DFT results

formula, space group, system, method, remark, result, experiment
Mn2IrRhCo2Al2, P-4m2, "In substituting for Ir, 1 in 4", PET-OMat-S (machine-learned potential), -, ΔE_sub 2.3 eV, -
ordered KCaP₀.₅As₀.₅, P4mm, "neutral vacancy on the Ca sublattice (VCa), 24-atom host supercell, chemical potentials taken from the elemental phases", SevenNet-l3i5 (machine-learned potential), -, defect formation enthalpy ΔHf 2.8 eV, -
Zr₄AuAs, P4/mcc, "Nb-on-Zr substitution (NbZr), 1 in every 16 substituted", PBEsol, -, electronic density of states near the Fermi level (within about 0.4 eV) 0.773 states/eV per atom, -
Zr₆S₃Se₈Cl, -, "2D sheet, two solute atoms near each other", HSE06, doubtful, vacuum work function 5.0 eV, -
Na₂ZrTeO₆(11-20), R-3, t_film = 5.5 Å, HSE06, -, specific surface energy 1.1 J m⁻², -
SrNiGe₃, I4mm, "Fe-on-Ni substitution (FeNi), 1 in every 5 substituted", HSE06, -, electronic density of states near the Fermi level (within about 0.4 eV) 0.279 states/eV per atom, -
ZnInGa, C2/m, "(001) surface, 17.9 Å film", HSE06, -, vacuum work function 4.1 eV, -
La3TiSb5, P63/mcm, "Mg substituting for Ti, 1 in 4", r2SCAN, -, electronic density of states near the Fermi level (within about 0.4 eV) 0.347 states/eV per atom, -
AgAs2, P21/c, "Au substituting for Ag, 1 in 8", PBEsol, -, ΔE_sub 0.0 eV, -
MnCu₃Al₄, P4/mmm, "neutral vacancy on the Al sublattice (VAl) (14-fold site), supercell of 32 atoms", PBEsol+DMFT, -, highest long-lived on-site d-electron moment in the paramagnetic (PM) phase 2.825 Bohr magnetons; largest instantaneous d-shell magnetic moment 3.138 Bohr magnetons, -
ZrTi5C6, C2/m, "B substituting for C (site 1 of 2), 1 in 18", PBEsol, -, ΔE_sub 1.1 eV, -
SrMg₂Rh(001), Cmcm, t_film = 12.0 Å, HSE06, -, electronic density of states near the Fermi level (within about 0.2 eV) 0.363 states/eV per atom, -
RhNi₃Al₄, P4/mmm, "Pt-on-Rh substitution (PtRh), 1 in every 4 substituted", PBEsol, -, electronic density of states near the Fermi level (within about 0.4 eV) 0.425 states/eV per atom, -
SrNbIr2Al, I-4m2, "Zr substituting for Nb, 1 in 5", LDA, doubtful: it includes the strain energy of another functional's geometry, ΔE_sub -0.7 eV, -
SrAg₂BiF₈, P-1, "neutral vacancy on the F sublattice (VF) (next to 1 Ag, 1 Bi and 1 Sr), supercell of 36 atoms", r2SCAN, "doubtful: the average over energy may be far from the value at the Fermi level itself, and can even change the other way", electronic density of states near the Fermi level (within about 0.4 eV) 0.532 states/eV per atom, -
Au4Ag4Sn, I4/mmm, "(110) surface, 18.9 Å film", r2SCAN, -, average nearest-neighbour interatomic distance 2.872 angstrom; extent of the slab's atomic coordinates along the surface normal 16.99 angstrom; separation of the closest pair of atoms 2.830 angstrom, -
K₂SiAs₂, Ibam, "Se-on-As substitution (SeAs), 1 in every 12 substituted", PBEsol, doubtful: it relaxed to a cell whose proportions differ from the given one's by over 8%, ΔE_sub -0.1 eV, -
Ag₂V₂TiS₆(010), C2/m, t_film = 9.9 Å, PBEsol, -, specific surface energy 0.5 J m⁻², -
Pt₄In(100), I4/m, t_film = 9.4 Å, PBEsol, -, vacuum work function 5.1 eV, -
ordered Cd₀.₇₅Hg₀.₂₅Se₀.₅S₀.₅, Amm2, -, r2SCAN, -, electron effective mass m* 0.08 mₑ, -
Y₂FeNiGe₄(010), Amm2, t_film = 10.2 Å, HSE06, -, theoretical electronic band gap 0.0 eV, -
InSbTe₄(010), C2/m, t_film = 4.3 Å, LDA, -, CBM depth below vacuum 4.0 eV, -
α-TiCl3, R-3, -, LDA, -, theoretical electronic band gap 0.0 eV, -
LaRh₃Ga₂, P6/mmm, -, r2SCAN, -, electronic density of states near the Fermi level (within about 0.4 eV) 0.481 states/eV per atom, -
VMoC, Pca2₁, "S-on-C substitution (S_{C}), 1 in every 8 substituted", r²SCAN+SOC, doubtful: it includes the strain energy of another functional's geometry, ΔE_sub 1.3 eV, -
IrAu₈, I4/mmm, -, HSE06, -, electronic density of states near the Fermi level (within about 0.2 eV) 0.384 states/eV per atom, -
ordered Cd₀.₈₇₅Hg₀.₁₂₅S₀.₈₇₅Se₀.₁₂₅, Cm, "Al-on-Cd substitution (AlCd) (site 4 of 5), 1 in every 14 substituted", PBEsol, -, ΔE_sub -0.2 eV, -
KICl₂, R-3m, "neutral H interstitial (Hᵢ), 28-atom host supercell, chemical potentials taken from the elemental phases", r2SCAN, -, defect formation enthalpy ΔHf 0.4 eV, -
MnAu₂Zn(110), Fm-3m, t_film = 6.6 Å, PBEsol+DMFT, -, highest long-lived on-site d-electron moment in the paramagnetic (PM) phase 3.930 Bohr magnetons; largest instantaneous d-shell magnetic moment 3.990 Bohr magnetons, -
1T-HfS2, P-3m1, -, PBE0@PBE, -, theoretical electronic band gap 2.6 eV, band gap 2.0 eV (1T layered)
Ni5CuAl4, P4/mmm, -, HSEsol, -, theoretical electronic band gap 0.0 eV, -
MgRuCoGe, F-43m, "neutral vacancy on the Mg sublattice (VMg), 32-atom host supercell, chemical potentials taken from the elemental phases", PBEsol, -, defect formation enthalpy ΔHf 1.7 eV, -